* LuBiO2Cl2 (space group Pmma): r²SCAN+rVV10 atomic volume 17.3 Å^3/atom
* SnMo₄O₆ (space group P4/mbm, #127): r2SCAN atomic volume 11.9 Å^3/atom
* VO₂F (space group Cm, #8): r²SCAN+U+rVV10 atomic volume 11.4 Å^3/atom
* La2BrCl2 (space group C2/m): HSEsol atomic volume 32.8 Å^3/atom
* TiNi₆Si (space group P4/mmm, #123): r2SCAN atomic volume 10.9 Å^3/atom
* LuPaRh2 (space group P21/c): r2SCAN atomic volume 20.3 Å^3/atom
* RbNaO (space group P4/nmm, #129): r2SCAN atomic volume 17.8 Å^3/atom
* KTlTe₂ (space group I4/mcm, #140): HSEsol atomic volume 34.0 Å^3/atom
* CsFeSbAs (space group I4/mmm, #139): r²SCAN+rVV10 atomic volume 29.9 Å^3/atom
* Re₂Os₅B₄ (space group R3̄m, #166): r2SCAN atomic volume 11.4 Å^3/atom
* TlVF₆ (space group P4₂/mcm, #132): r2SCAN atomic volume 16.8 Å^3/atom
* AgTaO₃ (space group Pnma, #62): r2SCAN atomic volume 12.1 Å^3/atom; vs measured: AgTaO3 (R3c): volume 12.10 Å³/atom (diffraction)
* SrEuNBr (space group P2/m): r2SCAN atomic volume 23.6 Å^3/atom
* Y(OH)F₂·H₂O (space group Pnma, #62): r²SCAN+rVV10 atomic volume 8.9 Å^3/atom
* CsGaH₄ (space group Pnma, #62): PBEsol atomic volume 18.3 Å^3/atom
* Cs₃RbAl₄Cl₁₆ (space group Pmn2₁, #31): r2SCAN atomic volume 32.2 Å^3/atom